DFT results

Calculations on Cu9PtAg2Ni3 (Cm, no. 8) with PBEsol yield a formation energy of 0.10 eV/atom.
With PBEsol, we obtain for Zn4Au5Hf (P4/mmm, no. 123) ((001)-plane biaxial strain: -1%) (remark: doubtful) an energy relative to the unstrained cell of 1.202 meV/atom.
Calculations on MgAlInHfO6 (R3) with MACE-MPA-0 (machine-learned potential) (remark: without LO-TO splitting) yield a highest zone-center phonon of 672 cm-1.
With rVV10, we obtain for C6H8Al2O4 (P-1, no. 2) an electron effective mass of 0.83 m_e.
Calculations on SnCdCu2Te4 (I-42m, no. 121) with HSEsol yield a computed band gap of 0.58 eV.
With PET-OMat-S (machine-learned potential), we obtain for Ni5RuSi6 (Pmm2, no. 25) (remark: doubtful: it relaxed to a cell whose proportions differ from the given one's by over 8%) a shear modulus (Hill average) of 57.27 GPa, a Young's modulus (Hill average) of 155.6 GPa, a Poisson's ratio (Hill average) of 0.359, a longitudinal speed of sound in a polycrystal of 6.300 km/s, a transverse speed of sound in a polycrystal of 2.956 km/s and an elastic Debye temperature of 434.1 K.
With LDA, we obtain for ZrTeSe4 (C2/m, no. 12) (+3% (100) biaxial strain, out-of-plane dimension fixed) an energy relative to the unstrained cell of 17.66 meV/atom and a mean in-plane stress, positive in tension of 3.460 GPa.
With PBEsol, we obtain for RhNaS2 (P-3m1, no. 164) a lowest optical phonon at the zone centre (negative if imaginary) of 123.5 cm⁻¹.
Calculations on ZnSc2LuN (P4/mmm, no. 123) with r2SCAN yield a bulk modulus of 109 GPa.
Calculations on Zn4Au5Ge (P4/mmm, no. 123) with HISS yield a computed band gap of 0.00 eV.
In experiments on unstrained Fe2ThSi2 (I4/mmm), a = 4.038, c = 9.82 Å (diffraction). Calculations on Fe2ThSi2 (I4/mmm, no. 139) (-3.6% strain applied along the [100] axis) with r2SCAN yield a lattice constant c of 9.671 Å, a density of 8.655 g/cm³, a mean distance to the nearest neighbour of 2.405 Å, a shortest distance from Fe to its first shell of neighbours of 2.241 Å, a longest distance from Fe to its first shell of neighbours of 2.278 Å and a mean transverse strain of 1.165 %.
With rVV10, we obtain for SnNbS2Se2 (C2/m, no. 12) a bulk modulus of 37 GPa.
With SevenNet-0 (machine-learned potential), we obtain for MgSc3Pt2 (P4/mmm) (remark: doubtful: it relaxed to a cell whose proportions differ from the given one's by over 8%) a bulk modulus of 73 GPa.
With PBEsol, we obtain for Pt5CoFe (R3m, no. 160) (+0.5% strain applied along the [0001] axis) a volume of 14.1 Å³/atom.
With vdW-DF-cx, we obtain for Ga6InAs5P2 (Imm2, no. 44) a computed smallest direct gap of 0.571 eV.
Calculations on SrCuZnAs2 (I-4m2) with r2SCAN yield a volume of 20.5 Å³/atom.